Computed values

Compound; Space group; Case; Functional; Remark; Result; measured
ordered Hf0.8Zr0.2Se2; C2/m, monoclinic; -; PBE+D3(BJ); doubtful: the gap is so narrow that the bands may be inverted; electron band mass 0.40 m_e; -
ordered Sc0.8Al0.2N (010) surface; Immm, orthorhombic; 8.9 Å thin film; LAK; doubtful: it includes the strain energy of another functional's geometry; surface energy 1.16 J m-2; -
Te11Se; C2; -; PBE+D3(BJ); doubtful; "polycrystalline shear modulus in the Voigt-Reuss-Hill approximation 17.58 GPa; E_VRH 44.96 GPa; VRH Poisson's ratio 0.279; speed of sound (longitudinal, polycrystalline) 2.966 km/s; polycrystalline shear wave velocity 1.643 km/s; Debye temperature from elastic constants 172.5 K"; -
MgZn3O4; Amm2; F substituting for O (next to 1 Mg and 3 Zn), 1 in 16; PBE+D4; -; "calculated largest E_g near the Fermi energy 1.241 eV; calculated E_LUMO − E_HOMO 0.000 eV"; Mg0.25Zn0.75O (alloy, wurtzite, P63mc): band gap = 3.8 eV (film, 300 K, optical absorption)
ordered AlSb0.875As0.125; Fmm2, orthorhombic; -; PET-OMAD-S (machine-learned potential); -; volume per atom 28.3 Å³/atom; -
ordered Ta0.75Nb0.25NO; Cm, monoclinic; neutral nitrogen vacancy (V_N) (next to 2 Ta), 36-atom cell, μ_i = μ_i(pure element); r2SCAN+D3(BJ)-ATM; doubtful: it includes the strain energy of another functional's geometry; defect formation enthalpy ΔH_f 3.99 eV; -
Mg4GaBi; R-3m, rhombohedral; aluminum substituting for magnesium (Al_Mg) (10-fold site), 1 of 16 replaced; DFT-PBE; doubtful: the cell isn't fully relaxed; average DOS within approximately ±0.4 eV of the Fermi level 0.218 states/eV per atom; -
In2AlGaN4; Pm; -; GFN1-xTB (tight binding); -; Debye temperature from elastic constants 353.8 K; -
sphalerite ZnTe (110) surface; -; 8.7 Å thin film; RPBE+D3(BJ); -; calculated E_g 1.86 eV; bulk ZnTe (zinc blende, F-43m): band gap = 2.25 eV
ordered Ge0.5Si2Sn0.5C2; Cm, monoclinic; indium substituting for silicon (In_Si) (site 1 of 4), 1 of 12 replaced; optB86b-vdW; doubtful: it includes the strain energy of another functional's geometry; substitution energy 1.35 eV; -
BaCuNiAs2 (100) surface; I-4m2, tetragonal; 4.2 Å thin film; DFT-PBE; -; surface energy 0.59 J m-2; -
CdTeMoO6; P-421m, tetragonal; -; optB88-vdW; -; electron band mass 1.59 m_e; -
Ti2C; R-3m; (11-20) surface, 6.1 Å film; DFT (LDA); -; average DOS within approximately ±0.2 eV of the Fermi level 1.266 states/eV per atom; -
LaLuAl2O6; R3, rhombohedral; -; DFT-PBE; doubtful; harmonic mean of the directional hole effective masses 1.633 m_e; -
NiBr2; R-3m, rhombohedral; isolated sheet, 1-layer-thick film; HSE03; doubtful: the run may have ended in a false, metastable or unconverged electronic or spin state; CBM depth below vacuum 4.07 eV; -
LiSi2N3 (110) surface; Cmc21, orthorhombic; 4.6 Å thin film; WC; -; CBM depth below vacuum 1.90 eV; -
LaScTa2O8; I-4, tetragonal; -; rSCAN; -; volume per atom 12.4 Å³/atom; -
ilmenite CdSnO3; -; -; DFT-r2SCAN; -; volume per atom 13.1 Å³/atom; -
ordered Hf0.75Zr0.25O2; P-42m, tetragonal; -; PBE0@PBE; -; "calculated largest E_g near the Fermi energy 7.132 eV; calculated E_LUMO − E_HOMO 7.132 eV"; -
Cu2O; Pn-3m, cubic; magnesium substituting for copper (Mg_Cu), 1 of 16 replaced; DFT-PBEsol; -; "lattice parameter along the a axis 4.263 Å; average distance from the impurity site to the 2 nearest atoms 1.915 Å; relative change in mean atomic volume 2.133 %"; -
YScInN3; Imm2; (010) surface, 7.1 Å film; r2SCAN+D3(BJ)-ATM; -; surface energy 1.27 J m-2; -
Ga2AlP3 (11-20) surface; P3m1, trigonal; 5.8 Å thin film; DFT-PBEsol; -; CBM depth below vacuum 5.09 eV; -
chalcopyrite ZnSiP2; I-42d; -; DFT (LDA); -; formation energy -0.33 eV per atom; formation enthalpy = -123.9 kJ/mol
TiSi (100) surface; Cmmm, orthorhombic; 5.4 Å thin film; DFT (LDA); doubtful: it includes the strain energy of another functional's geometry; surface energy 2.03 J m-2; -